First-principles data

trigonal Nb₂N (space group P-3m1) | r2SCAN+rVV10 | heat of formation -0.97 eV atom⁻¹ [measured: Nb2N (phase not stated): formation enthalpy = -253.1 kJ/mol, or -0.87451 eV/atom (298.15 K)]
Y3O3ICl2 (space group C2/m) | r2SCAN+rVV10 | heat of formation -3.33 eV atom⁻¹
CaEuTi2O6 (space group Cmmm) | r²SCAN | heat of formation -3.44 eV atom⁻¹
rhombohedral La₂ThO₅ (space group R-3m) | HSE06 | heat of formation -3.70 eV atom⁻¹
monoclinic MnCrS₂ (space group C2/m) | r²SCAN | heat of formation -0.95 eV atom⁻¹
cubic Na₃NbTe₄ (space group P-43m) | PBE | heat of formation -0.63 eV atom⁻¹
trigonal Ba₂La₆O₁₁ (space group P-3m1) | r2SCAN+rVV10 | heat of formation -3.54 eV atom⁻¹
tetragonal SiO₂ (space group I4₁/amd) | r²SCAN | heat of formation -3.00 eV atom⁻¹ [measured: SiO2 (alpha quartz, P3121): formation enthalpy = -910.7 kJ/mol (single crystal, 298.15 K)]
rhombohedral perovskite CsGeI₃ | r2SCAN+rVV10 | heat of formation -0.93 eV atom⁻¹
hexagonal Li₈AlAs (space group P6₃mc) | PBE | heat of formation -0.30 eV atom⁻¹
Cu7S6 (space group R-3m) | r²SCAN | heat of formation -0.22 eV atom⁻¹
orthorhombic Tl₂Cu₃FeSe₄ (space group Cmme) | r²SCAN | heat of formation -0.36 eV atom⁻¹
InCrF3 (space group I4/mcm) | r2SCAN+U | heat of formation -2.31 eV atom⁻¹
monoclinic Pd₂S₃Cl (space group C2/m) | r2SCAN+rVV10 | heat of formation -0.41 eV atom⁻¹
MnCoRuAs (space group P4/nmm) | r²SCAN | heat of formation -0.20 eV atom⁻¹
cubic Ti₂FeNi (space group Fm-3m) | r²SCAN | heat of formation -0.27 eV atom⁻¹ [measured: Ti2FeNi (alloy, Pm-3m): formation enthalpy = -136.8 kJ/mol (300 K, solution calorimetry in liquid Al)]
trigonal Mg₂Mo₃O₁₁ (space group P3) | r²SCAN | heat of formation -2.31 eV atom⁻¹
triclinic Ca₂Fe₃O₈ (space group P-1) | r²SCAN | heat of formation -2.07 eV atom⁻¹
spinel LiTi₂O₄ | r²SCAN | heat of formation -3.12 eV atom⁻¹
orthorhombic CuMn₂O₄ (space group Imma) | r²SCAN | heat of formation -1.72 eV atom⁻¹
D011 NiAl₃ | r²SCAN | heat of formation -0.41 eV atom⁻¹ [measured: formation enthalpy = -150.6 kJ/mol]
tetragonal LaRhN (space group P4₂/mmc) | r²SCAN | heat of formation -1.01 eV atom⁻¹
monoclinic Ag₃Zr₂F₁₄ (space group C2/m) | r²SCAN | heat of formation -2.73 eV atom⁻¹
tetragonal Lu₂MoO₆ (space group I4₁/acd) | r²SCAN | heat of formation -3.14 eV atom⁻¹